r2SCAN predicts that Sc2TaVO8 [I-4] has a volume of 11 Å^3/atom.

PBE gives ScSr$_{2}$SbO$_{6}$ [I4/m] (remark: doubtful) a directionally averaged hole effective mass (harmonic mean) of 1.984 mₑ.

PBEsol gives GaAlAsSb [P3m1] (at 4 GPa) a lattice parameter a of 4.080 angstrom, a c-axis length of 26.94 angstrom, a density of 5.016 g cm⁻³, a mean distance to the closest neighbouring atom of 2.478 angstrom, a smallest first-neighbour distance of arsenic of 2.417 angstrom and a maximum first-shell bond length around arsenic of 2.469 angstrom.

PBE+D3(BJ) gives ZrWS$_{2}$Te$_{2}$ [P-6m2] a density of states within about 0.2 eV of the Fermi energy of 0.516 states/eV per atom.

Experiment gives unstrained NiYbSb (F-43m) a volume of 20.23 Å³/atom (diffraction). PBEsol predicts that NiYbSb half-Heusler ((001) plane strained biaxially by +2.4%) has a volume of 21 Å^3/atom.

PBE+D3(BJ) gives BiTlCs$_{2}$Br$_{6}$ [P4/mmm] (P4/mmm chemical order, 33% hetero-pairs) a volume of 42 Å^3/atom.

When Sn (I41/amd) is measured, the Debye temperature is 200 K (compiled low-temperature limit). r2SCAN gives bct Sn [I4/mmm] a Θ$_{D}$ (elastic) of 137.9 K.

PBE gives FeCrB$_{2}$ [I4$_{1}$md] (-1% axial strain in the [110] direction) a density of states within about 0.2 eV of the Fermi energy of 0.542 states/eV per atom, a spin polarization near the Fermi level of -16.26 %, a largest atomic spin magnetic moment of 1.545 μB, an energy relative to the unstrained structure of 1.388 meV/atom and an axial stress under uniaxial loading (tensile positive) of -5.327 GPa.

MACE-MPA-0 (machine-learned potential) gives SnHfMg$_{2}$O$_{6}$ [I4/m] a volume of 12 Å^3/atom.

PBEsol gives NbAlSr$_{2}$O$_{6}$ [P4/mmm] ((100) plane strained biaxially by -3%) an energy relative to the unstrained structure of 27.89 meV/atom and an average in-plane stress (σ$_{xx}$ + σ$_{yy}$)/2 (tensile > 0) of -13.08 GPa.

PBEsol gives AlZrB$_{4}$ [Pmmm] a density of states within about 0.2 eV of the Fermi energy of 0.155 states/eV per atom.

LDA predicts that MnCd$_{5}$Se$_{2}$Te$_{4}$ [Cm] has a net magnetization of 0.4 Bohr magnetons per atom.